{"compound": "wurtzite gallium(III) phosphide(10-10)", "space_group": "P6_3mc", "system": "thickness t = 16.6 Å", "method": "HSE06@PBE", "ionization energy [eV]": 5.61, "experimental value": "GaP (F-43m): ionisation energy = 6.01 eV"}
{"compound": "hafnium tin oxide HfSnO4", "space_group": "Cmmm", "system": "(100) face, thickness t = 6.8 Å", "method": "DFT (PBE)", "electron affinity χ [eV]": 5.84}
{"compound": "I-AuBr", "space_group": "I41/amd", "method": "GW (G0W0@PBEsol)", "calculated electronic band gap [eV]": 2.40}
{"compound": "Ti-Mn-Os compound Ti2MnOs", "space_group": "Fm-3m", "method": "DFT-LDA", "calculated electronic band gap [eV]": 0.00}
{"compound": "indium gallium aluminum sulfide InGa2AlS6", "space_group": "R3", "system": "neutral interstitial lithium atom (Li_i), periodic cell with 30 atoms", "method": "DFT (PBE)", "calculated largest gap near EF [eV]": 1.237, "calculated energy gap between occupied and unoccupied states [eV]": 0.000}
{"compound": "rock-salt yttrium mononitride(001)", "system": "thickness t = 14.7 Å", "method": "DFT (PBEsol)", "remark": "doubtful: the gap is so narrow that the bands may be crossed or inverted", "calculated lowest direct band-gap energy E_dir [eV]": 0.130, "experimental value": "bulk YN (Fm-3m): smallest direct gap = 1.45 eV (powder, optical absorption edge)"}
{"compound": "PdSeS", "space_group": "P21/c", "system": "neutral H interstitial, 24-atom cell, from the pure elements", "method": "DFT (r2SCAN)", "remark": "doubtful: it includes the strain energy of another functional's geometry", "defect formation energy [eV]": 0.59}
{"compound": "hafnium orthosilicate", "space_group": "Cmmm", "method": "DFT (PBEsol)", "lattice parameter along the a axis [angstrom]": 6.319, "cell length b [angstrom]": 6.495, "unit-cell parameter c [angstrom]": 2.942}
{"compound": "Lu", "space_group": "P63/mmc", "system": "(0001) surface, 21.9 Å film", "method": "DFT (r2SCAN)", "density of states within about 0.2 eV of the Fermi energy [states/eV per atom]": 1.973}
{"compound": "indium aluminum nitride In3AlN4", "space_group": "P3m1", "system": "neutral nitrogen-site vacancy (V_N) (site 3 of 4), periodic cell with 32 atoms", "method": "DFT-LDA", "remark": "doubtful", "net spin magnetic moment per cell [μ_B]": 0.470, "largest single-site spin moment (m_max) [μ_B]": 0.058}
{"compound": "rutile vanadium dioxide(100)", "space_group": "P4_2/mnm", "system": "thickness t = 11.3 Å", "method": "DFT (PBE)", "remark": "doubtful: it includes the strain energy of another functional's geometry", "specific surface energy [J/m2]": 0.46}
{"compound": "AlAsGa2P2(11-20)", "space_group": "P3m1", "system": "thickness t = 3.9 Å", "method": "r²SCAN+D3(BJ)-ATM", "ionization energy [eV]": 5.87}